Computed values

When Mo$_4$WRu (P4/mmm, tetragonal) is calculated with r2SCAN, the near-Fermi-level density of states (DOS, window half-width ≈ 0.2 eV) is 0.930 states/eV per atom, the orientationally averaged unscreened plasma frequency is 5.139 eV, the in-plane Drude plasma frequency is 5.411 eV, the unscreened plasma frequency along c is 4.545 eV, the direction-averaged ρλ is 9.082 10⁻¹⁶ Ω m² and the (ρλ)_ab is 7.735 10⁻¹⁶ Ω m².
We ran LDA on Cu2ZrAs2 (P-3m1) and found that its near-Fermi-level density of states (DOS, window half-width ≈ 0.2 eV) is 0.162 states/eV per atom.
We ran r2SCAN on Ti$_2$RhPt (P4/mmm, tetragonal) and found that its volume per atom is 15 Å3/atom.
When AlBP$_2$ (P$\bar{4}$m2, tetragonal) (under an applied pressure of 4 GPa) is calculated with r2SCAN, the volume per atom is 15 Å3/atom.
We ran PET-OMat-S (machine-learned potential) on In3Ni2 (Immm) (remark: without LO-TO splitting) and found that its highest phonon wavenumber at q = 0 (without LO–TO splitting) is 213 cm^-1.
We ran HSE06 on Ga2InAlS4Se2 (P1, No. 1) and found that its average distance from Al to its 4 nearest neighbors is 2.301 Å.
In experiments on FeAl (Pm-3m) at ambient pressure, the volume is 12.32 Å³/atom (diffraction). When FeAl (Imma) (at 4 GPa) is calculated with PET-OMat-S (machine-learned potential), the volume per atom is 12 Å3/atom.
We ran LDA on MgHfZn (P4/nmm, tetragonal) and found that its near-Fermi-level density of states (DOS, window half-width ≈ 0.2 eV) is 0.557 states/eV per atom.